Computed values

Compound, Symmetry, Theory, Mean atomic volume [Å³ per atom], measured
Be4Ru, I4/m, r2SCAN, 9, -
AlPRb, P6_3/mmc, r2SCAN, 31, -
PrBi3Se6, P21/m, r2SCAN+rVV10, 28, -
AlRe, P4/nmm, r2SCAN, 14, -
Al2CaGe2O8, P-3, r2SCAN, 14, -
STi, P-6m2, r2SCAN, 15, STi (R-3m): volume = 14.86 Å³/atom (diffraction)
ClInS, Pmmn, r2SCAN+rVV10, 24, -
NiPdTe, Pnma, r2SCAN+rVV10, 16, -
Hg3Se4Zn, I-42m, r2SCAN+rVV10, 27, -
AgCdGaTe3, C222_1, r2SCAN+rVV10, 32, -
RuSi4P4, P1, r2SCAN, 17, -
OZn2Zr4, C2/m, r2SCAN, 18, -
Ba10Ge7O3, P-6m2, r2SCAN+rVV10, 30, -
Bi2CsPt2, I4/mmm, r2SCAN+rVV10, 30, -
BeZnGe2As4, I-4, r2SCANh, 21, -
CaCrO6Te, Cc, r2SCAN+U, 13, -